First-principles data

With MACE-MPA-0 (machine-learned potential), we obtain for trigonal CuGaO2 in P3m1, no. 156 a V/N of 12.7 Å^3/atom. Experimentally, CuGaO2 (R-3m) has a volume of 11.32 Å³/atom (diffraction).
Calculations on tetragonal Sn2SiGeC4 in P-4m2, no. 115 (superlattice, 2/2 stacking) with PBEsol yield a V/N of 13.3 Å^3/atom.
With PET-MAD-S 1.6 (machine-learned potential), we obtain for Hf2ZrSnH8 in R-3m (1 + 1 superlattice) a V/N of 10.1 Å^3/atom.
With PBEsol, we obtain for Ag2CoSn in Pm a V/N of 16.4 Å^3/atom.